1. TiNiGa [P-62m], +1% equibiaxial strain in (10-10): DFT (PBEsol) (remark: without LO-TO splitting) highest Γ-point phonon frequency 269 1/cm
2. ZrSnO4 [Cmmm], at 2 GPa: optB88-vdW (remark: without LO-TO splitting) highest Γ-point phonon frequency 753 1/cm
3. Ta2NbWRu2 [Cmmm], uniaxial [001] strain of +3%: DFT (PBEsol) (remark: without LO-TO splitting) highest Γ-point phonon frequency 240 1/cm
4. orthorhombic NiSi [Pnma], +2% biaxial strain parallel to (100), zero out-of-plane strain: DFT (PBEsol) (remark: without LO-TO splitting) highest Γ-point phonon frequency 389 1/cm; vs observed: NiSi (Pnma): highest zone-centre phonon = 398 cm⁻¹ (film, Raman scattering at room temperature)
5. KTaAs2 [I-42d], +1.6% equibiaxial strain in (001): hybrid DFT (HSE06) (remark: without LO-TO splitting) highest Γ-point phonon frequency 303 1/cm
6. NbPt2 [Immm], +1.6% equibiaxial strain in (001): SOGGA11 (remark: without LO-TO splitting) highest Γ-point phonon frequency 166 1/cm
7. ordered ZnS0.4Se0.2Te0.4 [R3m], uniaxial [1-100] strain of +1%: DFT (PBEsol) (remark: without LO-TO splitting) highest Γ-point phonon frequency 323 1/cm
8. Ga4B2As3Sb3 [P3m1]: DFT (r2SCAN) (remark: without LO-TO splitting) highest Γ-point phonon frequency 632 1/cm
9. Pb3Sn2HgTe6 [C2/m]: DFT (PBEsol) (remark: without LO-TO splitting) highest Γ-point phonon frequency 112 1/cm
10. SnCd4Se5 [I-4], +2% equibiaxial strain in (001): DFT (PBEsol) (remark: without LO-TO splitting) highest Γ-point phonon frequency 179 1/cm
11. Ba2SrPbPt2O6 [Cm], -0.8% biaxial strain in the (010) plane: SevenNet-l3i5 (machine-learned potential) (remark: without LO-TO splitting) highest Γ-point phonon frequency 534 1/cm
12. ordered In0.5Ga0.5As [Cm], -0.75% equibiaxial strain in (001): DFT (PBEsol) (remark: without LO-TO splitting) highest Γ-point phonon frequency 249 1/cm